LDA gives bcc iron (remark: doubtful: the cell isn't fully relaxed) a cell volume per atom of 10 Å^3/atom. Measurements on it find a volume of 11.70 Å³/atom (8 K, diffraction).
PBE+D3(BJ) predicts that TaZrHfSe<sub>6</sub> (Cm) has a cell volume per atom of 23 Å^3/atom.
vdW-DF-cx predicts that MoWO<sub>6</sub> (Imma) has a cell volume per atom of 14 Å^3/atom.
PBE gives ZnCd<sub>3</sub>S<sub>2</sub>Se<sub>2</sub> (Cm) a cell volume per atom of 26 Å^3/atom.
PET-MAD-S 1.6+D3(BJ) (machine-learned potential) gives Se<sub>2</sub>S (C2) (remark: doubtful: it relaxed to a cell whose proportions differ from the given one's by over 8%) a cell volume per atom of 27 Å^3/atom.
PET-OMat-S (machine-learned potential) gives Ga<sub>3</sub>AlY<sub>2</sub>N<sub>6</sub> (P1) a cell volume per atom of 13 Å^3/atom.
MACE-MPA-0 (machine-learned potential) predicts that Sn<sub>4</sub>Mn<sub>6</sub>YGe<sub>2</sub> (P6/mmm) has a cell volume per atom of 17 Å^3/atom.
r2SCAN predicts that Zn<sub>2</sub>SrBaO<sub>2</sub>S<sub>2</sub> (Amm2) has a cell volume per atom of 19 Å^3/atom.
MACE-MPA-0 (machine-learned potential) predicts that sulvanite-type Cu3TaS4 (P-43m) has a cell volume per atom of 21 Å^3/atom.
PET-OMat-S (machine-learned potential) predicts that tetragonal barium titanate (P4mm) has a cell volume per atom of 14 Å^3/atom. Measurements on it find a volume of 12.86 Å³/atom (diffraction).
PBEsol predicts that WTiO<sub>4</sub> (Pc) has a cell volume per atom of 10 Å^3/atom.
r2SCAN gives AsBrGa2 (Pmn21) a cell volume per atom of 29 Å^3/atom.
PBEsol gives zinc blende ZnS a cell volume per atom of 19 Å^3/atom. As measured, it has a volume of 19.78 Å³/atom (diffraction).
PET-OMAD-S (machine-learned potential) predicts that B6N3AsP2 (P31m) has a cell volume per atom of 9 Å^3/atom.
PBEsol predicts that Al<sub>3</sub>InAs<sub>4</sub> (Cm) has a cell volume per atom of 24 Å^3/atom.
r2SCAN predicts that AlTlPAs (P3m1) has a cell volume per atom of 25 Å^3/atom.